DFT results

formula  space group  case  experiment  functional  remark  result
Ca₄Al₂N  -  thin (110)-oriented layer, thickness t ≈ 8 Å (ordered-cell indices), Sr substitution at the outermost Ca sites  -  PBEsol  -  DOS near E_F (about ±0.2 eV) 0.482 states/eV per atom
Ti5Co6Cu  Immm  -  -  r2SCAN  -  length of lattice vector a 4.045 Å; lattice constant b 6.116 Å; lattice constant c 12.04 Å; calculated density 7.318 g/cc; mean distance to the closest neighbouring atom 2.474 Å; min. internuclear distance 2.447 Å
La₂AlSi  Amm2, #38  neutral native aluminum interstitial, 48-atom supercell, referenced to the pure elements  -  r2SCAN  -  formation enthalpy 1.93 eV
ordered In₀.₅Ga₀.₅S  P6₃mc, #186  ultrathin sheet, 1L  -  r2SCAN+D4  -  m_h* (harmonic average over directions) 3.494 m_0
K2MgH4  I4/mmm  -  volume = 15.82 Å³/atom (diffraction)  HSE06  -  volume per atom 15.6 Å3/atom
Mg₄ScZn₅  P4/mmm, #123  -  -  HSE06  -  computed electronic band gap 0.00 eV
Ta5V3Mo4Os4  P-43m  -  -  PBEsol  -  enthalpy of formation -0.31 eV atom⁻¹
Hg₂ZnSTe₂  I4̄m2, #119  (100) facet, 8.7 Å thick  -  HSE06  -  computed lowest direct band-gap energy E_dir 1.333 eV
Sc₃Rh₂In₃  P6̄2m, #189  zinc on the indium site, 1/9 substitution  -  PET-MAD-S 1.6 (machine-learned potential)  -  substitution energy E_sub 0.48 eV
Y₂Fe₃Al  P6₃/mmc, #194  (101̄0) facet, 4.5 Å thick  -  vdW-DF2  doubtful: it includes the strain energy of another functional's geometry  specific surface energy 1.00 J m⁻²
TaMn4Ga  F-43m  neutral Ga-on-Mn antisite, 24-atom cell  -  PBEsol+DMFT  -  largest screened d-shell local moment in the paramagnetic phase 0.773 Bohr magnetons; maximum instantaneous local moment of a d shell 2.133 Bohr magnetons
Ti₄MoC₄  I4/m, #87  (001) facet, 6.5 Å thick  -  r2SCAN  -  specific surface energy 1.81 J m⁻²
HgZn₂S₃  R3m, #160  aluminum on the zinc site (site 1 of 2), 1/8 substitution  -  HSE06  doubtful: it includes the strain energy of another functional's geometry  substitution energy E_sub 0.74 eV
sinoite (Si₂N₂O)  -  vanadium on the silicon site, 1/16 substitution  -  EV93  -  M_tot per cell 1.001 Bohr magnetons; largest single-site spin moment (m_max) 0.952 Bohr magnetons
Mg₃Rh₃In  R3̄m, #166  neutral indium antisite on the magnesium site, 28-atom supercell, referenced to the pure elements  -  PET-OMAD-S (machine-learned potential)  -  formation enthalpy -0.24 eV
Rb₂PdF₃Br  Amm2, #38  -  -  PBEsol  without LO-TO splitting  top zone-centre optical mode 509 cm^-1